Computed values

r²SCAN predicts that Ba2PdLi3Ga4 (space group P-4m2) has a calculated electronic band gap of 0.00 eV. r²SCAN gives bismuth antimonate (space group Cmmm) a bulk modulus K of 162 GPa. HSE06+D3 predicts that SiNH6F (space group R3m) (remark: doubtful: two programs disagree under rev-vdW-DF2) has an atomic volume of 10.2 Å^3/atom. rigid-ion Morse (force field) predicts that Ca$_4$SrBaO$_6$ (space group C2/m) has an atomic volume of 15.1 Å^3/atom. DD-PBE0 gives C26H18Se2 (space group P-1) (at 4 GPa) a calculated electronic band gap of 3.08 eV. HSE06+D3(BJ) predicts that C$_4$H$_6$N$_4$O$_3$S$_2$ (space group P$\bar{1}$) has an electron band mass of 2.69 m_e. rVV10 predicts that C$_{14}$H$_{10}$Br$_4$FeS$_9$ (space group P$\bar{1}$) (under an applied pressure of 4 GPa) (remark: without LO-TO splitting) has a highest-frequency Γ mode without LO–TO splitting of 3070 1/cm. BEEF-vdW gives GaFeSi (space group C2/m) a density of states within about 0.2 eV of the Fermi energy of 0.585 states/eV per atom, a degree of spin polarisation around E$_F$ of -11.10 % and a maximum site-projected spin moment of 0.425 Bohr magnetons. rVV10 gives C$_{12}$H$_{12}$N$_2$Te$_2$ (space group P$\bar{1}$) (under an applied pressure of 3 GPa) (remark: doubtful: the cell isn't fully relaxed) a hole effective mass (harmonic mean over directions) of 0.811 m_e. HSE06 gives Sn$_2$BO$_3$Br (space group P321) an atomic volume of 19.7 Å^3/atom. r²SCAN gives β-Ni$_4$Mo a lattice parameter a of 5.671 Å, a lattice parameter c of 3.521 Å, a ρ$_{calc}$ of 9.699 g cm⁻³ and an average nearest-neighbour interatomic distance of 2.507 Å. When it is measured, a = 5.72, c = 3.564 Å. HSE06 gives Sn9Ge3Si8 (space group C2) (-1% uniaxial strain along [001]) a calculated electronic band gap of 0.44 eV. SCAN+rVV10 predicts that Al$_6$MnLa (space group P4/mmm) has a net magnetic moment μ of 0.37 μB per atom. PET-MAD-S 1.6 (machine-learned potential) gives Rb$_2$Ge$_2$PAs (space group P3m1) a G$_{VRH}$ of 24.89 GPa, a Young's modulus (Voigt–Reuss–Hill average) of 60.57 GPa, a C$_{11}$ of 66.78 GPa, a C$_{12}$ of 18.67 GPa, a C$_{13}$ of 20.61 GPa and a C$_{33}$ of 67.40 GPa. GFN1-xTB (tight binding) gives open-framework silicon (Si24) (space group Cmcm) ([001] axis strained uniaxially by +1.6%) an atomic volume of 23.9 Å^3/atom. Measurements on unstrained Si (Fd-3m) find a volume of 20.02 Å³/atom (298 K, diffraction). BEEF-vdW predicts that C$_3$H$_9$Br$_2$IS (space group C2/c) (remark: doubtful) has a hole effective mass (harmonic mean over directions) of 4.075 m_e. PBEsol predicts that Al$_7$P$_4$Sb$_3$ (space group R3) (biaxial ε$_∥$ = -1%, (11$\bar{2}$0) plane) has a hole effective mass (harmonic mean over directions) of 0.321 m_e, a strain energy per atom of 2.115 meV per atom and a ⟨σ$_∥$⟩ (tension positive) of -1.396 GPa. HSEsol gives silver phosphate (space group P$\bar{4}$3m) a calculated electronic band gap of 1.28 eV. HSE06 predicts that AgSbH6 (space group P4/mmm) (P4/mmm order with 67% unlike pairs) has a density of states within about 0.4 eV of the Fermi energy of 0.115 states/eV per atom. rSCAN predicts that Sr$_2$CN$_2$F$_2$ (space group P$\bar{3}$m1) has an atomic volume of 16.6 Å^3/atom. PBEsol gives Ru$_2$Ba$_4$SO$_7$ (space group C2/m) a density of states within about 0.4 eV of the Fermi energy of 0.543 states/eV per atom, a G$_{VRH}$ of 42.76 GPa, a Young's modulus (Voigt–Reuss–Hill average) of 114.0 GPa, a ν$_H$ of 0.333, a longitudinal wave velocity of the polycrystalline aggregate of 5.056 km s⁻¹ and an isotropic aggregate V$_S$ of 2.532 km s⁻¹. HSE06 predicts that NbMo3SSe7 (space group P3m1) (-1.6% biaxial strain in the (0001) plane) has a density of states within about 0.4 eV of the Fermi energy of 0.180 states/eV per atom. HSE06+D3 gives C$_{14}$H$_{14}$N$_4$O$_4$ (space group P$\bar{1}$) a calculated direct band gap of 3.198 eV. r²SCAN predicts that SnPd$_3$Sr$_4$ (space group Pmm2) has an atomic volume of 29.8 Å^3/atom.